First-principles data

ordered NbW0.5Mo0.5 in Cmm2 was studied in GGA-PBE, where its density of states N(E) averaged over approximately EF ± 0.2 eV equals 0.659 states/eV per atom and its average electron speed at the Fermi level equals 6.082 10⁵ m/s.

Within GGA-PBEsol, HfZrGe2O8 in Cm is found to have a static εr of 12.7.

LaAg2 in P6/mmm was studied in CHGNet 0.3.0 (machine-learned potential), where its lowest optical-branch frequency at the BZ center (negative for an imaginary mode) equals 37.36 1/cm.

Within GGA-PBEsol, ScTaO4 in P-4m2 (at 5 GPa) (remark: doubtful) is found to have a me* of 0.63 m_e.

Pb11Si in P1 was studied in GGA-PBEsol (remark: doubtful: it includes the strain energy of another functional's geometry), where its ΔHf equals 0.08 eV atom⁻¹.

Within HSE06@PBE, InGaO3 in R3c is found to have a calculated bandgap energy of 2.94 eV. Experiment gives InGaO3 (β-Ga2O3 type, C2/m) a band gap of 3.3 eV (approximate).

ordered Mg0.5Zn0.5F2 in Cmmm (uniaxial strain ∥ [010]: -1.6%) was studied in LDA, where its volume equals 10.6 Å³/atom.

wurtzite gallium(III) arsenide (uniaxial strain ∥ [0001]: +1.5%) was studied in GGA-PBEsol (remark: without LO-TO splitting), where its highest phonon wavenumber at q = 0 (without LO–TO splitting) equals 267 1/cm. In experiments on GaAs (P63mc), the highest zone-centre phonon is 267 cm⁻¹ (nanostructure, Raman scattering at room temperature).

Within GGA-PBEsol, Co3InPbS2 in R-3m (-3% biaxial strain in the (0001) plane) is found to have a lattice strain perpendicular to the (0001) planes of 1.837 %.

Within PW91, Mg3Zn5S7Se in P3m1 (+2% biaxial strain in the (11-20) plane) is found to have a calculated bandgap energy of 1.52 eV.

Within GLLB-SC, Y2AlBN4 in Cm (P = 10 GPa) (remark: doubtful) is found to have a harmonic mean of the directional hole effective masses of 2.289 m_e.

ZrTi4N5 in R-3m (+1% uniaxial strain along [0001]) was studied in GGA-PBEsol, where its unit cell dimension a equals 3.017 Å, its lattice parameter c equals 37.46 Å, its mass per unit volume equals 5.949 g/cc, its mean nearest-neighbour distance equals 2.128 Å, its minimum first-shell coordination distance d_min of Ti equals 2.107 Å and its maximum first-shell bond length around titanium equals 2.127 Å.

Fe3CoNi in Fmm2 (-3.6% biaxial strain in the (100) plane) was studied in MEAM (force field), where its volume equals 11.5 Å³/atom.

Within HSE, Ga4TeSe2S in P3m1 is found to have a calculated bandgap energy of 1.35 eV.

Within HSE06@PBE, 4H-carborundum in P63mc is found to have a calculated bandgap energy of 3.20 eV. As measured, it has a band gap of 3.26 eV (4H polytype).

Within r²SCAN, ordered In0.5Al1.5O3 in R3 (same cell size and shape as InGa3O6) is found to have a calculated lowest direct band-gap energy E_dir of 3.791 eV.